DFT results

r²SCAN+D3(BJ) predicts that orthorhombic C2N2S (Pbca) ((100) biaxial strain, ε = +2%) has a length of lattice vector a of 6.472 angstrom, a length of lattice vector b of 12.49 angstrom, a lattice parameter c of 8.598 angstrom, a ρ_calc of 1.607 g cm⁻³, an average nearest-neighbor distance ⟨dNN⟩ of 1.264 angstrom and a minimum first-shell distance around N of 1.157 angstrom. Experiment gives C2N2S (Pbca) a = 6.87, b = 12.84, c = 8.56 Å (diffraction, on the paper's own axes).